{"formula": "4H-Ge", "sg": "#194", "xc": "GFN1-xTB (tight binding)", "remark": "without LO-TO splitting", "maximum zone-center phonon frequency (no LO-TO splitting) [1/cm]": 228, "lab value": "Ge (diamond, Fd-3m): highest zone-centre phonon = 300.6 cm⁻¹ (Raman)"}
{"formula": "gamma-Ge₃N₄", "xc": "GGA-PBEsol", "remark": "without LO-TO splitting", "maximum zone-center phonon frequency (no LO-TO splitting) [1/cm]": 825, "lab value": "highest zone-centre phonon = 856 cm⁻¹ (powder, Raman spectroscopy)"}
{"formula": "Al3NPAs", "sg": "P3m1", "case": "+2% biaxial strain in the (0001) plane", "xc": "GGA-PBEsol", "remark": "without LO-TO splitting", "maximum zone-center phonon frequency (no LO-TO splitting) [1/cm]": 665}
{"formula": "C", "case": "atomically thin sheet, in-plane uniaxial ε = +4%, ⊥ shortest lattice translation, other dimensions kept constant", "xc": "GGA-PBEsol", "remark": "doubtful; without LO-TO splitting", "maximum zone-center phonon frequency (no LO-TO splitting) [1/cm]": 1507}
{"formula": "hexagonal K₅AgSe₃ (potassium silver selenide)", "sg": "#189", "xc": "GGA-PBEsol", "remark": "without LO-TO splitting", "maximum zone-center phonon frequency (no LO-TO splitting) [1/cm]": 173}
{"formula": "LiSbNF", "sg": "R3m", "xc": "PBE+D3(BJ)", "remark": "without LO-TO splitting", "maximum zone-center phonon frequency (no LO-TO splitting) [1/cm]": 544}
{"formula": "orthorhombic BaSr₂Zr₃O₉ (barium strontium zirconium oxide)", "sg": "#65", "xc": "rigid-ion Morse (force field)", "remark": "without LO-TO splitting", "maximum zone-center phonon frequency (no LO-TO splitting) [1/cm]": 912}
{"formula": "rocksalt VN", "xc": "LDA", "remark": "without LO-TO splitting", "maximum zone-center phonon frequency (no LO-TO splitting) [1/cm]": 414}
{"formula": "monoclinic ordered TiW₀.₅Mo₀.₅C₂", "sg": "#12", "xc": "PET-MAD-S 1.6 (machine-learned potential)", "remark": "without LO-TO splitting", "maximum zone-center phonon frequency (no LO-TO splitting) [1/cm]": 684}
{"formula": "monoclinic Zn₂HgS₂Se", "sg": "#8", "xc": "PBEsol+D3(BJ)", "remark": "without LO-TO splitting", "maximum zone-center phonon frequency (no LO-TO splitting) [1/cm]": 359}
{"formula": "SnSiC2", "sg": "R3m", "xc": "GGA-PBEsol", "remark": "without LO-TO splitting", "maximum zone-center phonon frequency (no LO-TO splitting) [1/cm]": 806}
{"formula": "hexagonal ZrN (zirconium nitride)", "sg": "#194", "case": "-1% axial strain in the [0001] direction", "xc": "GGA-PBEsol", "remark": "without LO-TO splitting", "maximum zone-center phonon frequency (no LO-TO splitting) [1/cm]": 472}